Computed values

As measured, LiBeP (P4/nmm) has a volume of 13.15 Å³/atom (diffraction). We ran r2SCAN+rVV10 on lithium beryllium phosphide (LiBeP) (space group P4/nmm) and found that its atomic volume is 13 Å³ per atom. When ZnO (P63mc) is measured, the static permittivity is 9 (300 K, bulk). When wurtzite ZnO (space group P6<sub>3</sub>mc) is calculated with r²SCAN, the static dielectric constant is 9. When potassium lanthanum selenide (KLaSe<sub>2</sub>) (space group R-3m) (temperature: 300, mass of: K, mass: 23.0) is calculated with Boltzmann equation in r2SCAN+rVV10, with K's mass set to 23, the relative coherence contribution to the lattice thermal conductivity at 300 K (BTE, r2SCAN, one element's mass changed) is 2 %, the 4-phonon to total scattering rate ratio τ<sub>4ph</sub>⁻¹/τ<sub>tot</sub>⁻¹ for heat-carrying modes with one element's mass rescaled (phonon BTE, r2SCAN, 300 K) is 12 % and the mean free path above which phonons carry half of the heat at 300 K (Boltzmann transport equation, r²SCAN, altered mass for one element) is 28.1 nm. When As1 Cs1 H2 Zn2 (space group P-3m1) is calculated with r2SCAN+rVV10 with independent particles and r2SCAN+rVV10's gap, the independent-particle electronic dielectric constant is 7.69 and the polarization-dependent absorption edge shift is 0.42 eV. When the Cs-Pb compound CsPb<sub>7</sub> (space group R-3m) is calculated with GGA-PBEsol, the calculated density is 9.24 g/cc and the electronic density of states at the Fermi level N(E<sub>F</sub>) is 0.52 per eV per atom. When ScSn3 (space group Pm-3m) is calculated with r²SCAN, the atomic volume is 24 Å³ per atom. When scandium nickel germanide (ScNiGe) (space group Pnma) is calculated with r²SCAN, the formation energy is -0.8 eV/atom. We ran r²SCAN on lead zinc tin sulfide (PbZn<sub>19</sub>Sn<sub>2</sub>S<sub>19</sub>) (space group P3m1) (substrate: Si(111)) and found that its lattice mismatch strain with Si(111) at the best simple match is 1.4 %, its epitaxial strain on silicon (111) at the optimal symmetry-conserving lattice match is 1.4 %, its lattice mismatch strain with Si(111) for the best simple match that retains symmetry is 1.4 % and its minimum matching area on Si(111) within 2% lattice mismatch is 13 Å². We ran r²SCAN on the Hf-Be-Zn compound HfBeZn (space group P-6m2) and found that its formation energy is -0.2 eV/atom. We ran r2SCAN+D4 on BiSbCl<sub>2</sub> (space group C2/m) and found that its highest ²⁰⁹Bi NQR frequency is 257.5 MHz. We ran r2SCAN's bands fitted to HSE06's (with spin-orbit coupling) on Li6MgO4 (space group R-3m) (temperature: 300, bands: hse06, carriers: holes, doping: 19) and found that its bandgap of the input band structure (HSE06 with SOC) is 6.87 eV. When Na<sub>3</sub>Li<sub>2</sub>IO<sub>6</sub> (space group C2/m) is calculated with r²SCAN, the calculated density is 3.64 g/cc, the E<sub>hull</sub> (compound itself excluded from the hull) is 13 meV/atom and the E<sub>coh</sub> is 3.59 eV/atom. Measurements on Li3N (P6/mmm) find a volume of 11.36 Å³/atom (diffraction). When lithium nitride (Li<sub>3</sub>N) (space group P6/mmm) is calculated with DFT-LDA, the atomic volume is 10 Å³ per atom. When Be(OH)2 (space group P212121) is calculated with r²SCAN, the magnetic moment per atom is 0.0 μB/atom. When InGa2AsP2 (space group Cm) is calculated with r2SCAN+rVV10, the atomic volume is 23 Å³ per atom. When the Ta-Sn compound TaSn<sub>2</sub> (space group Fddd) is calculated with r²SCAN, the formation energy is 0.0 eV/atom. We ran r2SCAN+rVV10, for the best-conducting or the mean polarisation on gold indium antimonide (Au<sub>3</sub>InSb<sub>2</sub>) (space group P-62m) and found that its lowest plasmon energy for the most conductive or the average polarisation is 12.23 eV. When ZrCuSi (space group P4/nmm) is calculated with r²SCAN, the formation energy is -0.7 eV/atom. When zirconium sulfide (ZrS) (space group P4/nmm) is calculated with r²SCAN, the formation energy is -1.7 eV/atom. We ran r²SCAN on pyrochlore TlNbO<sub>3</sub> and found that its magnetic moment per atom is 0.0 μB/atom. We ran GGA-PBEsol on zirconium chromium boride (ZrCrB<sub>4</sub>) (space group Cmmm) and found that its calculated density is 5.84 g/cc and its electronic density of states at the Fermi level N(E<sub>F</sub>) is 0.30 per eV per atom. When Mg3(PO4)2 (P21/c) is measured, the volume is 12.18 Å³/atom (diffraction). We ran r²SCAN on farringtonite Mg<sub>3</sub>(PO<sub>4</sub>)<sub>2</sub> (space group P2<sub>1</sub>/c) and found that its atomic volume is 12 Å³ per atom. We ran RPBE against the same mixture on titanium oxide (Ti<sub>4</sub>O<sub>5</sub>) (space group I4/m) (compare: mixture) and found that its ΔE<sub>RPBE</sub> vs. competing-phase mixture is 51 meV/atom. We ran HSE on barium silver sulfide (BaAg<sub>2</sub>S<sub>2</sub>) (space group P-3m1) and found that its calculated band-gap energy is 2.0 eV.